First-principles data

1. Y2CuPdO6 in P21/c: DFT (r2SCAN) local magnetic moment on Cu 0.63 Bohr magnetons
2. MgH4C4O6 in C2/c: DFT (r2SCAN) average net Bader charge per Mg atom 1.78 e, average net Bader charge per H atom 0.37 e, average net Bader charge per C atom 1.14 e, average net Bader charge per O atom -1.30 e
3. SrLaSn2 in Pmc21: DFT (r2SCAN) magnetic moment per atom 0.13 μB per atom
4. Ni$_2$AuAl in P4/mmm, no. 123: DFT (r2SCAN) bulk modulus 190 GPa
5. Ni6PtCu2 in C2/m: DFT (r2SCAN) abs(m$_{spin}$) on Ni (SOC) 0.73 Bohr magnetons, abs(m$_{spin}$) on Pt (SOC) 0.24 Bohr magnetons, net spin moment with SOC 4.25 μB per formula unit
6. Tl$_2$YAcS$_4$ in P2/m, no. 10: r2SCAN+rVV10 shifted to the HSE06 gap calculated offset of the absorption onset above the band gap 0.93 eV, absorption threshold for vertical transitions at α = 10 μm⁻¹ 3.78 eV, direct absorption coefficient at 589 nm 0.00 per μm, limiting efficiency of a 0.5-micrometre-thick solar cell based on the direct absorption spectrum 3.6 %
7. Sc$_2$Ru$_3$Ga$_3$ in Pmmm, no. 47: DFT (r2SCAN) interband imaginary permittivity ε″ at 3 eV 16, interband imaginary permittivity ε″ at 5 eV 11
8. Na2Cu2UTe4 in C2/m: r2SCAN+rVV10 PDOS(E$_F$) of copper 3d orbitals per eV per atom of Cu 0.048, PDOS(E$_F$) of uranium 6d orbitals per eV per atom of U 0.075, PDOS(E$_F$) of uranium 5f orbitals per eV per atom of U 1.51, PDOS(E$_F$) of tellurium 5s orbitals per eV per atom of Te 0.003, PDOS(E$_F$) of tellurium 5p orbitals per eV per atom of Te 0.14
9. Cs$_2$LiInF$_6$ in Fm$\bar{3}$m, no. 225: DFT (r2SCAN) energy above the hull (EAH) 24 meV/atom, E$_{coh}$ per atom 4.06 eV per atom, ρ$_{calc}$ 5.08 g cm⁻³
10. YZr3 in P63/mmc: DFT (r2SCAN) CIE 1976 lightness 82, CIELAB a* 1, b* value 1, metric chroma C*$_{ab}$ 1
11. Y2FeIr4Si3 in P-4m2: DFT (r2SCAN) minimum iridium–silicon bond distance d$_{min}$ 2.36 Å, minimum iron–iridium bond distance d$_{min}$ 2.43 Å, minimum yttrium–iridium bond distance d$_{min}$ 3.12 Å
12. K$_2$PmYS$_4$ in P2/m, no. 10: r2SCAN+rVV10 minimum yttrium–sulfur bond distance d$_{min}$ 2.77 Å, minimum promethium–sulfur bond distance d$_{min}$ 2.82 Å, minimum potassium–sulfur bond distance d$_{min}$ 3.16 Å
13. V4ZnAsN2 in P-6m2: DFT (r2SCAN) bare plasma frequency ω$_{pl}$ 2.29 eV, rms Fermi velocity ⟨v_F²⟩^(1/2) 2.08 ×10⁵ m/s, ρλ 21.1 ×10⁻¹⁶ Ω m², smallest intraband plasma frequency 1.46 eV, ω$_p$,max 2.61 eV, figure of merit ρλ along the optimal transport axis 16.6 ×10⁻¹⁶ Ω m²
14. FrRb$_2$I$_3$ in P$\bar{3}$m1, no. 164: hybrid DFT (HSE06) calculated band gap 4.74 eV
15. NdOs2B2 in Fddd: DFT (r2SCAN) elastic stiffness constant C$_{11}$ 286 GPa, elastic stiffness constant C$_{12}$ 156 GPa, elastic stiffness constant C$_{13}$ 194 GPa, elastic stiffness constant C$_{22}$ 362 GPa, elastic stiffness constant C$_{23}$ 120 GPa, elastic stiffness constant C$_{33}$ 273 GPa
16. K$_3$CuF$_6$ (potassium hexafluorocuprate(III)) in P2$_1$/c, no. 14: r2SCAN shifted to the HSE06 gap long-wavelength refractive index 1.48, electronic contribution to the dielectric constant 2.19, n(589 nm) 1.50, Δn(λ → ∞) 0.004, birefringence (λ = 589 nm) 0.004, V-number 32
17. Cs$_3$Sr$_2$PuO$_6$ in C2/m, no. 12: DFT (r2SCAN) conduction-band density-of-states effective mass 24 m_0, conduction-band effective DOS at 300 K 2.9e+21 cm⁻³, ΔE to next CB (same spin) 0.37 eV, hole effective mass m$_p$* 15 m_0, effective hole mass for density of states calculations 14 m_0, valence band effective density of states N$_v$ at 300 K 1.3e+21 cm⁻³
18. C$_3$H$_6$O$_2$ in Pnma, no. 62: r2SCAN+rVV10 conduction-band density-of-states effective mass 6.4 m_0, conduction-band effective DOS at 300 K 4e+20 cm⁻³, energy separation to the next conduction band 0.00 eV, hole effective mass m$_p$* 5.2 m_0, effective hole mass for density of states calculations 12 m_0, valence band effective density of states N$_v$ at 300 K 1.1e+21 cm⁻³
19. K$_3$TbDy$_2$O$_6$ in C2/m, no. 12: hybrid DFT (HSE06) (remark: 4f levels left out) calculated smallest direct gap 5.64 eV
20. Fe$_3$IrPt$_2$ in P4/mmm, no. 123: DFT (r2SCAN) magnetic moment per atom 0.00 μB per atom
21. NiRuPt$_{14}$ in Amm2, no. 38: DFT (r2SCAN) per-atom electron population of the occupied Ni(3d) states 8.6, centre of gravity of the occupied Ni 3d states with respect to the Fermi energy -2.34 eV, per-atom electron population of the occupied Ru(4d) states 7.1, centre of gravity of the occupied Ru 4d states with respect to the Fermi energy -3.08 eV, per-atom electron population of the occupied Pt(5d) states 8.9, centre of gravity of the occupied Pt 5d states with respect to the Fermi energy -3.48 eV
22. SrPtF$_6$ in P$\bar{3}$1c, no. 163: DFT (r2SCAN) average net Bader charge per Sr atom 1.77 e, average net Bader charge per Pt atom 2.05 e, average net Bader charge per F atom -0.64 e
23. PtAlIrO$_6$ in P$\bar{3}$1c, no. 163, 193Ir Mössbauer spectrum: DFT (r2SCAN) Ir isomer shift relative to Ir metal -0.20 mm/s
24. BiSI (bismuth sulfoiodide) in P2$_1$/m, no. 11: hybrid DFT (HSE06) calculated smallest direct gap 2.40 eV, bandgap calculated with spin–orbit coupling (SOC) 1.32 eV, calculated direct band gap with SOC 1.48 eV [experimental value: BiSI (Pnma): smallest direct gap 1.63 eV (room-temperature photoluminescence peak), band gap 1.5 eV (powder, room-temperature diffuse reflectance)]
25. CaAu$_2$In$_5$ in Immm, no. 71: DFT (r2SCAN) per-atom electron population of the occupied Au(5d) states 9.6, centre of gravity of the occupied Au 5d states with respect to the Fermi energy -5.25 eV, per-atom electron population of the occupied In(5s) states 1.2, centre of gravity of the occupied In 5s states with respect to the Fermi energy -5.68 eV, per-atom electron population of the occupied In(5p) states 2.2, centre of gravity of the occupied In 5p states with respect to the Fermi energy -3.64 eV
26. Li$_3$LuS$_3$ in R$\bar{3}$, no. 148: hybrid DFT (HSE06) calculated smallest direct gap 4.54 eV, bandgap calculated with spin–orbit coupling (SOC) 4.11 eV
27. Ni$_2$PtIn in P4/mmm, no. 123: r2SCAN + spin-orbit coupling magnetocrystalline anisotropy constant 0.98 MJ/m³, magnetic anisotropy energy (MAE) 0.17 meV per magnetic atom, total spin magnetisation (μ₀M_spin) 0.20 T
28. Hf$_3$Au$_2$Al in Fd$\bar{3}$m, no. 227: DFT (r2SCAN) formation energy per atom -0.45 eV per atom
29. Ca3CdON2 in P4/mmm: DFT (r2SCAN) energy separation ΔE to the next valence band 0.00 eV
30. ZrTiCo in P4/nmm, no. 129: DFT (r2SCAN) Bader volume averaged over Zr sites 17.0 Å³, Bader volume averaged over Ti sites 11.0 Å³, Bader volume averaged over Co sites 22.5 Å³
31. LaCuSe2 in P21/c: r2SCAN+rVV10 ratio of bulk modulus to shear modulus 2.65, longitudinal acoustic velocity 4.07 km s⁻¹, transverse sound velocity 2.04 km s⁻¹, Debye sound velocity v$_D$ 2.29 km s⁻¹, θ$_D$ 238 K, minimum phonon thermal conductivity 0.55 W/(m·K)
32. Mg$_6$Au$_2$Al in Immm, no. 71: DFT (r2SCAN) CIE 1976 lightness 93, CIELAB a* -1, b* value 1, metric chroma C*$_{ab}$ 1